Simulation summary

Compound  Symmetry  Theory  Volume [Å³/atom]  measured
EuCdGeSe4  Ama2  HSE06+D3  26.1  -
SrB6  Pm-3m  BEEF-vdW  10.6  -
dioptase (CuSiO3·H2O)  -  vdW-DF3-opt2  10.0  volume = 9.92 Å³/atom (diffraction)
antifluorite Li2S  -  RPBE  16.1  volume = 15.62 Å³/atom (diffraction)
stibnite Sb2S3  -  MACE-MPA-0 (a learned potential that was trained on PBE), at its own relaxed structure and not DFT's  27.4  volume = 24.22 Å³/atom (128 K, diffraction)
Sr4V2O4(Se2O5)(SeO3)4  Fdd2  PBE+D3  15.0  volume = 14.90 Å³/atom (296 K, diffraction)
BaPd(IO3)4  P1  r2SCANh  16.8  volume = 16.60 Å³/atom (293 K, diffraction)
BaB6  Pm-3m  PBE+D3  10.9  volume = 11.11 Å³/atom (diffraction)
orthorhombic Ag2SO4  -  B3LYP  14.8  volume = 13.40 Å³/atom (diffraction)
SnP2S6  R3  HSE06  26.1  -
L12 NbRh3  -  r2SCAN+D3  14.3  volume = 14.34 Å³/atom (diffraction)
In2BP3O12  P63/m  r2SCAN+D3  12.5  volume = 12.42 Å³/atom (293 K, diffraction)
B1 NbC  -  r2SCANh  11.2  volume = 11.16 Å³/atom (diffraction)
CsCdInTe3  C2/c  r2SCAN+D3  40.3  volume = 39.58 Å³/atom (293 K, diffraction)
Heusler Co2TiSn  Fm-3m  LAK  14.7  volume = 14.02 Å³/atom (diffraction)
LiSrAl3N4  P-1  r2SCAN  11.5  -